HSE06 hybrid DFT run on Al2AsBi [C222], on the lattice of Al2AsSb finished: computed band gap = 1.33 eV
r2SCAN meta-GGA run on AuCs2H [R-3m] finished: computed band gap = 2.20 eV
DFT (PBEsol) run on MoNiSi2 [P4/nmm] finished: computed band gap = 0.00 eV
DFT-LDA run on NaO [P6_3/mmc] finished: formation energy = -1.33 eV per atom; vs experiment: Na2O2 (hexagonal, P-62m): formation enthalpy -510 kJ/mol (298 K)
WC run on YPtP2 [I-4m2] finished: volume = 18.4 Å³ per atom
HSE06 hybrid DFT run on ordered Cd0.25Zn0.75S [Amm2], biaxially strained by +1.6% in the (001) plane finished: computed smallest direct gap = 2.812 eV; vs experiment: Cd0.25Zn0.75S (alloy, P63mc): band gap 3.2 eV (film, optical absorption)
HSE06 hybrid DFT run on Pt4Zn [I4/m] finished: density of states within about 0.2 eV of the Fermi level = 0.544 states/eV per atom, shear modulus (Hill average) = 63.96 GPa, Young's modulus (Hill average) = 175.7 GPa, elastic constant C11 = 292.6 GPa, elastic constant C12 = 196.7 GPa, elastic constant C13 = 202.5 GPa
HISS run on Al4Ga3La2Zn [P-4m2] finished: computed band gap = 0.00 eV
HSE06 hybrid DFT run on Au4K4SSe2Te [Imm2] (remark: without LO-TO splitting) finished: highest zone-center phonon = 326 cm⁻¹
r2SCAN meta-GGA run on LiZn2ScSe4 [I-42m], at 1 GPa finished: lattice constant a = 5.709 Å, lattice constant c = 11.71 Å, density = 4.340 g/cm³, mean distance to the nearest neighbour = 2.475 Å, shortest distance from Li to its first shell of neighbours = 2.503 Å, longest distance from Li to its first shell of neighbours = 2.503 Å
DFT (PBEsol) run on ordered ZnS0.25Se0.75 [P-4m2] finished: bulk modulus = 69 GPa
r2SCAN meta-GGA run on Ni6BiSb [Cmmm] finished: volume = 13.1 Å³ per atom
PET-OMAD-S (machine-learned potential) run on AlCu2GaTe4 [I-4] finished: volume = 27.0 Å³ per atom
DFT (PBEsol) run on GaTa [Cmcm] finished: volume = 16.0 Å³ per atom
DFT-LDA run on AsNiS4 [C2/m] finished: bulk modulus = 51 GPa
DFT (PBEsol) run on GeLaNi [P-6m2] finished: volume = 20.5 Å³ per atom